DFT results

DFT (PBEsol) gives SiGe (space group No. 194) a cell volume per atom of 21.2 Å3/atom.
vdW-DF predicts that BAs (space group No. 194) (+3% strain applied along the [11$\bar{2}$0] axis) (remark: without LO-TO splitting) has a highest optical phonon frequency at Γ of 761 cm^-1. Measurements on unstrained BAs (zinc blende, F-43m) find a highest zone-centre phonon of 698 cm⁻¹ (single crystal, 294 K, Raman spectroscopy).
HSE06@PBE gives Al$_{3}$GaO$_{6}$ (space group No. 8) a calculated E$_{g}$ of 5.37 eV. In the lab, Al3GaO6 (alloy, R-3c) shows a band gap of 7.88 eV (film, XPS energy-loss onset).
DFT (PBE) predicts that PdCo2RuGe2 (space group P-6m2) has a DOS within ~0.2 eV of E$_{F}$ of 1.140 states/eV per atom, a spin polarization near the Fermi level of -40.77 % and a maximum local spin moment of 0.946 μ_B.
DFT (PBEsol) gives a sheet of Mn2AsPTe6 a calculated E$_{g}$ of 0.00 eV.
DFT (PBEsol) predicts that Ti$_{4}$MgO$_{8}$ (space group No. 166) has a calculated E$_{g}$ of 0.00 eV.
DFT (PBE) gives BiFeCaPbO$_{6}$ (space group No. 216) a maximum local spin moment of 2.511 μ_B.
DFT (PBE) predicts that In6PAs3Sb2 (space group P3m1) (-2.4% biaxial strain in the (0001) plane) has a lattice parameter along the a axis of 4.334 Å, a unit cell dimension c of 22.10 Å, a volumetric mass density of 5.488 g/cc, an average nearest-neighbor distance of 2.667 Å, a minimum first-shell distance around As of 2.661 Å and a maximum first-shell bond length around arsenic of 2.674 Å.
PBE+SOC gives a sheet of CuO a vacuum work function of 4.82 eV.
DFT (PBE) gives CoPt4Ni3Si8 (space group Pm) (+1.6% uniaxial strain along [001]) a cell volume per atom of 13.8 Å3/atom.
DFT-LDA predicts that NbHf$_{3}$O$_{8}$ (space group No. 115) (under 6 GPa pressure) (remark: doubtful) has a DOS within ~0.4 eV of E$_{F}$ of 0.260 states/eV per atom.
PET-OMAD-S+D3(BJ) (machine-learned potential) predicts that Al$_{4}$P$_{3}$As (space group No. 38) (+1.2% strain applied along the [010] axis) has an E$_{strain}$ of 0.907 meV atom⁻¹ and an axial stress under uniaxial loading (tensile positive) of 1.235 GPa.
DFT (PBE) predicts that Cd4ZnO5 (space group R-3m) (+1.6% biaxial strain in the (0001) plane) (remark: doubtful) has a DOS within ~0.2 eV of E$_{F}$ of 0.029 states/eV per atom.
SevenNet-0 (machine-learned potential) gives A-type Y2O3 (space group P-3m1) (at 2.5 GPa) a cell volume per atom of 13.7 Å3/atom. In the lab, Y2O3 (Ia-3) at ambient pressure shows a volume of 14.89 Å³/atom (diffraction).
DFT-LDA gives Ca2BiTaO6 (space group P21/c) a calculated E$_{g}$ of 0.00 eV.
PBE+D3(BJ) predicts that HgCdO$_{2}$ (space group No. 123) (biaxially strained by +2.4% in the (001) plane, cell otherwise fixed) has a DOS within ~0.2 eV of E$_{F}$ of 0.165 states/eV per atom and an avg. Fermi velocity v$_{F}$ of 3.558 10⁵ m/s.
DFT (PBEsol) gives AlIn$_{4}$PSb$_{4}$ (space group No. 99) a DOS within ~0.2 eV of E$_{F}$ of 0.450 states/eV per atom.
DFT (PBEsol) predicts that SnRuSr$_{2}$O$_{6}$ (space group No. 127) has a DOS within ~0.4 eV of E$_{F}$ of 0.324 states/eV per atom, a spin polarization near the Fermi level of -8.37 %, a maximum local spin moment of 0.675 μ_B and a relative energy E$_{rel}$ (reference: I4/m ordering) of -33.01 meV atom⁻¹.
PBEsol0 predicts that ScAsO$_{4}$ (space group No. 82) has a calculated smallest valence-to-conduction band gap at the same k-point of 7.301 eV.
DFT (PBE) predicts that B2 RuTi (space group No. 221) (remark: without LO-TO splitting) has a highest optical phonon frequency at Γ of 220 cm^-1.
DFT (PBEsol) predicts that Al$_{4}$AsSb$_{3}$ (space group No. 121) (+2.4% (001) biaxial strain) has a hole effective mass m$_{h}$* harmonically averaged over directions of 0.160 m₀, an E$_{strain}$ of 7.946 meV atom⁻¹ and an average in-plane normal stress (+ tensile, − compressive) of 1.894 GPa.
SevenNet-l3i5 (machine-learned potential) gives SrMg4Al (space group P-6m2) (remark: without LO-TO splitting) a highest optical phonon frequency at Γ of 317 cm^-1.
revPBE predicts that fcc Ni has a θ$_{D}$ from the mean sound velocity of 471.4 K. In experiments on it, the Debye temperature is 375 K (fcc).
GFN1-xTB (tight binding) predicts that Ge2Si3 (space group R3m) (-2.4% biaxial strain in the (0001) plane) (remark: doubtful: the gap is so narrow that the bands may be crossed or inverted) has a calculated E$_{g}$ of 0.12 eV.